DFT results

When HfNbN₂ [P3̄m1] is calculated with DFT (r2SCAN), the intrinsic resistivity at 300 K is 65 micro-ohm cm.

We ran LC-ωPBE on Zn₃CdSSe₂Te [Pm] (remark: doubtful: it includes the strain energy of another functional's geometry) and found that its enthalpy of mixing ΔH_mix from the Amm2 end members Cd₄SSe₂Te and Zn₄SSe₂Te is 19.99 meV per atom.

When Cs₄Na₂PAs [P6̄m2] is calculated with DFT (r2SCAN), the mass per unit volume is 3.556 g/cm^3, the average nearest-neighbor distance ⟨dNN⟩ is 3.385 Å, the cell length a is 5.360 Å, the lattice parameter c is 12.83 Å and the ⟨d⟩ from the Cs site to its 11 NNs is 3.844 Å.

We ran hybrid DFT (HSE06) on Cd2HgSSe2 [P3m1] and found that its theoretical E_gap is 0.9 eV.

When MgCdZn₂Te₄ [Cm] is calculated with hybrid DFT (HSE06), the theoretical E_gap is 2.1 eV.

We ran SOGGA11 on SrBeSbH [P3m1] and found that its atomic volume is 20 Å³ per atom.

When AlHfZn [I4mm] (with the lattice vectors of MgHfZn) is calculated with r2SCAN+rVV10, the D(E) averaged from about 0.2 eV below to about 0.2 eV above EF is 0.507 states/eV per atom, the average Fermi velocity is 5.522 10⁵ m/s, the direction-averaged Drude plasma frequency is 5.021 eV, the ωp (basal plane) is 5.248 eV, the free-carrier plasma energy in the c direction is 4.533 eV and the ρ × λ (directional average) is 12.21 10⁻¹⁶ Ω m².

When Rb₂AuH₅ [I4mm] is calculated with PET-OMAD-S (machine-learned potential) (remark: without LO-TO splitting), the top zone-centre optical mode is 2034 cm⁻¹.

When In4NP2As [Pmm2] is calculated with DFT-PBEsol, the atomic volume is 23 Å³ per atom.

In experiments on MgV2O4 (Fd-3m), the ordered moment is 0.47 μB (for V, the component along c, at a low temperature, by neutron diffraction, on a single crystal). When spinel MgV₂O₄ ((001) biaxial strain, ε∥ = +3%, ε⊥ = 0) is calculated with hybrid DFT (HSE06) (remark: not the ground state), the largest local magnetic moment (spin contribution) is 1.875 μB.

We ran PBEsol+D3(BJ) on AlPOTeSe₂ [P1] and found that its hole effective mass mh* harmonically averaged over directions is 1.024 m₀.

We ran HSE06+D3 on BFCl₂ [Cmcm] (at p = 6 GPa) and found that its frequency of the lowest Γ-point optical mode (negative values denote imaginary frequencies) is 68.79 cm⁻¹.

When Cs₂CoS₂F [P3̄m1] (uniaxial strain ε = +0.75% along [0001]) is calculated with DFT-PBEsol (remark: doubtful), the static dielectric constant κ is 14.

When Zn2Al2S2Se3 [P-3m1] is calculated with HSEsol, the theoretical E_gap is 1.2 eV.

We ran DFT (r2SCAN) on Zr₂Ag₃ [P4/nmm] and found that its mass per unit volume is 8.700 g/cm^3, its average nearest-neighbor distance ⟨dNN⟩ is 2.897 Å, its cell length a is 3.515 Å, its lattice parameter c is 15.64 Å and its mean distance between the Ag site and its first-shell neighbors is 3.017 Å.

When Ca2Ag2SeTeF2 [P4mm] is calculated with HISS, the theoretical E_gap is 2.0 eV.

We ran DFT-PBEsol on K2RbOBr [P4/mmm] and found that its theoretical min. direct gap is 0.630 eV.

When AgAlGeS4 [I-4] is calculated with SOGGA, the hole effective mass mh* harmonically averaged over directions is 1.206 m₀.

When MgZn₃TeSe₃ [Pm] is calculated with hybrid DFT (HSE06), the frequency of the lowest Γ-point optical mode (negative values denote imaginary frequencies) is 53.47 cm⁻¹.

We ran DFT-PBEsol on Sr2TiAlO6 [Fm-3m] and found that its Poisson's ratio νH in the Hill approximation is 0.249, its longitudinal wave velocity of the polycrystalline aggregate is 7.844 km s⁻¹, its polycrystalline transverse sound velocity is 4.535 km s⁻¹ and its elastic-constant Debye temperature TD is 667.5 K.

When D022 VNi₃ is calculated with DFT (r2SCAN), the in-plane ρ0 × λ (⊥ c) is 12.53 10⁻¹⁶ Ω m² and the c-axis resistivity–mean free path product is 11.49 10⁻¹⁶ Ω m².

We ran hybrid DFT (HSE06) on SrFe₂S₄ [I4/m] and found that its atomic volume is 24 Å³ per atom.

We ran WC on Zr₂TiSb [P4/mmm] and found that its D(E) averaged from about 0.2 eV below to about 0.2 eV above EF is 1.157 states/eV per atom and its average Fermi velocity is 3.117 10⁵ m/s.

We ran DFT (r2SCAN) on Ba₂MgAlBO₆ [R3m] and found that its static dielectric constant κ is 21.